First-principles data

Formula	Symmetry	Case	Method	Remark	Result	lab value
FeLa$_2$O$_6$Sc	P$\bar{6}$m2	-	PBE	not the ground state	density of states within about 0.2 eV of the Fermi level 0.274 states/eV per atom; spin polarisation near the Fermi level 13.03 %; largest spin moment on one atom 3.175 μB	-
Te$_2$W	Pmn2$_1$	two-dimensional structure, thickness 1 layer	rVV10	-	work function 4.49 eV	Te2W (Pmn21): work function 4.9 eV ((001) face, laser ARPES)
MoSi$_8$W$_3$	P2/m	hafnium substituting for tungsten (site 1 of 2), substituted fraction x = 1/6	r2SCAN	doubtful: it includes the strain energy of another functional's geometry	substitution energy 0.62 eV	-
fcc Ni (001)	-	t$_{film}$ = 12.1 Å	PBEsol	-	work function 5.06 eV	work function 5.22 eV ((001) face)